Computed values

| Formula | Space group | System | Theory | Remark | Result | experimental value |
|---|---|---|---|---|---|---|
| scheelite-type MoSrO4 | - | - | BLYP | - | lattice constant a 5.524 Å; lattice constant c 12.354 Å | a = 5.36, c = 11.94 Å (scheelite) |
| rock-salt SrS | Fm-3m | - | optB88-vdW | without LO-TO splitting | top optical phonon 186 cm⁻¹ | zone-centre TO phonon = 185 cm⁻¹ |
| LaVO4 | P21/c | - | revPBE+D3 | the highest of several in any direction | LO phonon at Γ 915 cm⁻¹ | - |
| zinc-blende InAs | - | after r2SCAN+rVV10 structural relaxation | HSE06 with spin-orbit coupling | - | calculated band gap 0.30 eV | band gap = 0.36 eV (sphalerite, at Γ) |
| BaV2O6·H2O | No. 19 | - | HSE06+D3 | - | lattice constant a 7.320 Å; lattice constant b 8.919 Å; lattice constant c 9.698 Å | - |
| perovskite MnRbF3 | No. 221 | - | HSEsol | of the electrons alone, at long wavelengths | refractive index 1.52; birefringence 0.000 | refractive index = 1.478 (at 589 nm) |
| Zn2Te3O8 | C2/c | - | PBE0 | of the electrons alone, at long wavelengths | refractive index 1.92; birefringence 0.232 | - |
| Fe2Ge3 | No. 116 | - | DFT-LDA | - | energy of formation -0.21 eV per atom | - |
| Mo10Ag6O33 | No. 2 | - | DFT (PBEsol) | it relaxed far from the starting structure | static permittivity 15.5 | static permittivity = 14 (ceramic, microwave frequency, sintered at 500 °C) |
| ThOTe | P4/nmm | - | r2SCAN meta-GGA | it relaxed far from the starting structure | lattice constant c 8.962 Å | a = 4.128, c = 7.558 Å (diffraction) |
| EuO | No. 225 | - | BLYP | - | calculated band gap 0.00 eV | band gap = 1.12 eV (between 4f and 5d states) |
| orthorhombic FeLuO3 | No. 62 | - | DFT (PBE) | - | calculated least direct gap 0.58 eV | optical gap = 2.06 eV (taking the gap as direct, at an unstated temperature, from a Tauc plot of absorbance, on a powder) |
| sulvanite NbCu3Se4 | No. 215 | geometry: r2SCAN | HSE06 with spin-orbit coupling | - | calculated least direct gap 2.71 eV | smallest direct gap = 2.45 eV (powder, optical absorption) |
| Bi2O2Se | No. 139 | r2SCAN-D4 optimized structure | r2SCAN meta-GGA | of the electrons alone, at long wavelengths | refractive index 3.31; birefringence 0.417 | - |
| AuCdCsS2 | No. 67 | - | rev-vdW-DF2 | - | lattice constant a 6.574 Å; lattice constant b 13.841 Å; lattice constant c 6.142 Å | a = 6.583, b = 14.055, c = 6.037 Å (diffraction, on the paper's own axes) |
| NbCuK2S4 | No. 70 | - | BEEF-vdW | - | lattice constant a 5.609 Å; lattice constant b 13.439 Å; lattice constant c 23.580 Å | a = 5.585, b = 13.132, c = 23.126 Å (diffraction, on the paper's own axes) |